C2H10F4MoN2O2 (P-1): calculated and measured properties

Volume. Calculations give 8.72 Å³/atom with r2SCAN+U+rVV10. In the lab it is 9.15 Å³/atom (100 K, diffraction).